DFT results

* monoclinic LiAgAl<sub>2</sub>TeSe<sub>3</sub> (space group Cm, No. 8): r2SCAN meta-GGA ΔH<sub>f</sub> -0.9 eV atom⁻¹
* monoclinic Li<sub>2</sub>BaI<sub>4</sub> (space group C2/m, No. 12): DFT (PBEsol) (remark: doubtful: it relaxed to a cell whose proportions differ from the given one's by over 8%) G<sub>Hill</sub> 3.58 GPa, Hill Young's modulus E<sub>H</sub> 9.15 GPa, ν (Hill average) 0.279, longitudinal wave velocity of the polycrystalline aggregate 1.685 km s⁻¹, polycrystalline transverse sound velocity 0.933 km s⁻¹, θ<sub>D</sub>^el 92.03 K
* monoclinic ordered Bi<sub>2</sub>Te<sub>2</sub>Se<sub>0.5</sub>S<sub>0.5</sub> (space group P2/m, No. 10), on the lattice of Sn4Te4SeS: HISS theoretical minimum direct band gap 0.610 eV
* rhombohedral CdSrICl<sub>3</sub> (space group R3m, No. 160): r2SCAN meta-GGA mean atomic volume 32 A^3/atom
* cubic cadmium selenide (space group F-43m, No. 216), +1.5% biaxial strain in the (111) plane: SevenNet-0 (machine-learned potential) mean atomic volume 30 A^3/atom; vs experiment: unstrained CdSe (P63mc): volume = 28.05 Å³/atom (diffraction)
* monoclinic La<sub>2</sub>Ag<sub>3</sub>Ga (space group Cm, No. 8): HSE06 hybrid DFT ΔH<sub>f</sub> -0.4 eV atom⁻¹
* triclinic MoN<sub>2</sub>F<sub>4</sub> (space group P-1, No. 2), at 4 GPa: rVV10 net magnetic moment μ 0.3 μB/atom
* tetragonal BaSiN<sub>2</sub> (space group I-42d, No. 122), +1.6% biaxial strain in the (110) plane: HSE06 hybrid DFT (remark: without LO-TO splitting) highest-frequency Γ mode without LO–TO splitting 997 cm^-1
* KNa2SbO4 (space group I-42m): DFT (PBEsol) static k value 8
* trigonal ScLaPt<sub>2</sub>Al<sub>2</sub> (space group P-3m1, No. 164): HISS wavenumber of the lowest-lying optical phonon at the Brillouin zone centre (negative if imaginary) 68.23 cm^-1
* tetragonal Y<sub>2</sub>CuO<sub>2</sub> (space group I4/mmm, No. 139): HSE06 hybrid DFT ΔH<sub>f</sub> -2.5 eV atom⁻¹
* tetragonal SrZrPd<sub>2</sub> (space group P4/mmm, No. 123), -1.5% biaxial strain in the (001) plane: HSE06 hybrid DFT theoretical energy band gap 0.0 eV
* cubic Na<sub>2</sub>PbZnF<sub>6</sub> (space group Fm-3m, No. 225): PET-MAD-S 1.6+D3(BJ) (machine-learned potential) mean atomic volume 16 A^3/atom
* tetragonal ZnPd<sub>5</sub>As (space group P4/mmm, No. 123): DFT (PBEsol) wavenumber of the lowest-lying optical phonon at the Brillouin zone centre (negative if imaginary) 89.94 cm^-1
* trigonal AgAlS<sub>2</sub> (silver aluminum sulfide) (space group P3m1, No. 156), +3% biaxial strain in the (0001) plane: PET-MAD-S 1.6 (machine-learned potential) mean atomic volume 19 A^3/atom; vs experiment: unstrained AgAlS2 (P3m1): volume = 18.14 Å³/atom (diffraction)
* cubic PO<sub>2</sub> (space group Im-3, No. 204): r2SCAN+D3(BJ) crystal density 2.393 g/cm3, nearest-neighbor distance averaged over all atoms 1.454 Å, a 8.064 Å, ⟨d<sub>NN</sub>⟩ (P site, 2-fold coordination) 1.454 Å; vs experiment: P2O4 (phase not stated): density = 2.54 g/cm³ (molecular formula P4O8)
* tetragonal PoAlGaS<sub>4</sub> (space group I-4, No. 82): r2SCAN meta-GGA reciprocal of the direction-averaged inverse hole effective mass 0.963 m_0, largest normal-mode wavenumber at the simulation cell's Brillouin-zone center 474.6 cm^-1, formation energy referenced to the I4/m phases of PoAl<sub>2</sub>S<sub>4</sub> and PoGa<sub>2</sub>S<sub>4</sub> 2.083 meV atom⁻¹
* rhombohedral BiAsSe<sub>3</sub> (space group R3m, No. 160): MACE-MPA-0+D3(BJ) (machine-learned potential) (remark: without LO-TO splitting) highest-frequency Γ mode without LO–TO splitting 226 cm^-1
* orthorhombic SrCd<sub>2</sub>O<sub>3</sub> (space group Cmmm, No. 65): vdW-DF3-opt1 electronic DOS in a window of about ±0.2 eV centered on the Fermi energy 0.143 states/eV per atom
* tetragonal BaNi<sub>2</sub>SbAs (space group I4mm, No. 107): DFT-LDA (remark: doubtful: it includes the strain energy of another functional's geometry) ΔH<sub>f</sub> -0.6 eV atom⁻¹
* monoclinic PdAg<sub>4</sub>Sn (space group C2/m, No. 12): DFT-LDA (remark: doubtful: it includes the strain energy of another functional's geometry) ΔH<sub>f</sub> -0.1 eV atom⁻¹
* BaGa2As2O7 (space group R32): r2SCAN+D3(BJ)-ATM theoretical energy band gap 4.6 eV
* 9R-barium ruthenate (space group R-3m, No. 166), -1.2% uniaxial strain along [11-20]: r2SCAN meta-GGA a 5.754 Å, cell parameter along the c axis 21.60 Å, crystal density 6.970 g/cm3, nearest-neighbor distance averaged over all atoms 2.158 Å, d<sub>min</sub>(Ru–first shell) 1.968 Å, first-shell Ru bond distance (max.) 2.005 Å; vs experiment: unstrained BaRuO3 (9R, R-3m): a = 5.747, c = 21.602 Å
* zinc-blende CdTe (space group F-43m), -0.8% uniaxial strain along [110]: HSE06 hybrid DFT theoretical minimum direct band gap 1.481 eV, E(ε) − E(0) 0.297 meV atom⁻¹, axial stress under uniaxial loading (tensile positive) -0.335 GPa; vs experiment: unstrained CdTe (F-43m): band gap = 1.49 eV (300 K)